Calculations on BaSrTi₂O₆ [Pmma, No. 51] (2 + 2 superlattice) with GGA-PBEsol yield a mean electron mass of 0.56 electron masses. Calculations on ZrTiSiGe [Pm, No. 6] with GGA-PBE yield a density of states within about 0.4 eV of the Fermi level of 0.398 states/eV per atom. Experimentally, Ni (Fm-3m) has an ordered moment of 0.62 μB (for Ni, neutron scattering) and a plasma energy of 4.9 eV. Experimentally, Ni (Fm-3m) has a product of resistivity and mean free path of 18.3 10⁻¹⁶ Ω m² (film, 295 K, by Fuchs' model, Fuchs-Sondheimer fit of resistivity against thickness). With GGA-PBEsol, we obtain for face-centered cubic Ni a density of states within about 0.4 eV of the Fermi level of 1.526 states/eV per atom, a spin polarisation near the Fermi level of -65.59 %, a largest spin moment on one atom of 0.628 μB, a Drude plasma energy (mean over directions) of 7.240 eV and a resistivity times mean free path, ρλ (mean over directions) of 3.909 10⁻¹⁶ Ω m². With AM05, we obtain for NaBiTe₂ [I4₁/amd, No. 141] a volume of 32.4 Å³ per atom.